Computed values

α-manganese(II) sulfate
functional: GGA-PBE
E_form: -1.45 eV atom⁻¹
experimental value: formation enthalpy -1064 kJ/mol (298 K)

boron arsenide (Fmm2, #42)
functional: PET-OMAD-S (machine-learned potential)
remark: doubtful: it includes the strain energy of another functional's geometry
E_form: 0.46 eV atom⁻¹

Sc2In3AlN6 (C2/m)
functional: GGA-PBEsol
E_form: -0.76 eV atom⁻¹

intermetallic Co₃NiCu₂ (C2/m, #12)
functional: LDA
E_form: 0.13 eV atom⁻¹

Al2In2GaP3As2 (Pm)
functional: GGA-PBEsol
E_form: -0.33 eV atom⁻¹

β-sodium disulfide (P6₃/mmc, #194)
functional: SevenNet-l3i5 (machine-learned potential)
E_form: -0.84 eV atom⁻¹
experimental value: formation enthalpy -1.03 eV/atom (powder, 298.15 K, experimental value quoted from the National Bureau of Standards tables)

PdSeS (P2₁3, #198)
functional: LAK
remark: doubtful: it includes the strain energy of another functional's geometry
E_form: -0.21 eV atom⁻¹

HfScW₂VMo (Cm, #8)
functional: SCAN
remark: doubtful: it includes the strain energy of another functional's geometry
E_form: -0.04 eV atom⁻¹

YScAlN3 (P2/m)
functional: GGA-PBEsol
E_form: -1.62 eV atom⁻¹

HfSi2N4 (P21/m)
functional: GGA-PBE
remark: doubtful: it includes the strain energy of another functional's geometry
E_form: -1.14 eV atom⁻¹

Hf2N2O (C2/c)
functional: LAK
remark: doubtful: it includes the strain energy of another functional's geometry
E_form: -2.49 eV atom⁻¹

BiSbSeTe2 (C2/m)
functional: r2SCAN+rVV10
remark: doubtful: it includes the strain energy of another functional's geometry
E_form: -0.26 eV atom⁻¹

ReSTe (F-43m, #216)
functional: GGA-PBE
remark: doubtful: it includes the strain energy of another functional's geometry
E_form: -0.37 eV atom⁻¹

niobium tungsten molybdenum sulfide NbWMoS₆ (Cm, #8), free-standing 2D crystal, 1 layer thick
functional: PBE+D3(BJ)
E_form: -0.95 eV atom⁻¹

Sn₂GeTe₄Se₂, free-standing 2D crystal
functional: LDA
remark: doubtful: it includes the strain energy of another functional's geometry
E_form: -0.01 eV atom⁻¹

tungsten molybdenum oxide WMoO₅ (Amm2, #38)
functional: r²SCAN
remark: doubtful: it includes the strain energy of another functional's geometry
E_form: -2.15 eV atom⁻¹

Hf2SSe3 (P-3m1)
functional: r2SCAN+D3(BJ)
E_form: -1.64 eV atom⁻¹

LiBiO3 (R-3c)
functional: MACE-MPA-0 (machine-learned potential)
E_form: -1.34 eV atom⁻¹

Mo2Te3S (Cm)
functional: rev-vdW-DF2
E_form: -0.42 eV atom⁻¹

zirconium nickel germanide ZrNiGe₂ (Pmn2₁, #31)
functional: vdW-DF-cx
remark: doubtful: it includes the strain energy of another functional's geometry
E_form: -0.46 eV atom⁻¹

ScGe₂SbS₅ (P3m1, #156)
functional: r²SCAN
remark: doubtful: it includes the strain energy of another functional's geometry
E_form: -0.74 eV atom⁻¹

W2S3Se (Pm), sheet, 1 layer
functional: PET-OMat-S+D3(BJ) (machine-learned potential)
E_form: -0.76 eV atom⁻¹

indium aluminum phosphide In₂AlP₃ (Imm2, #44)
functional: RPBE
remark: doubtful: it includes the strain energy of another functional's geometry
E_form: -0.36 eV atom⁻¹

intermetallic Fe₃WCo₂Ni₂ (Cmm2, #35)
functional: GGA-PBEsol
E_form: 0.00 eV atom⁻¹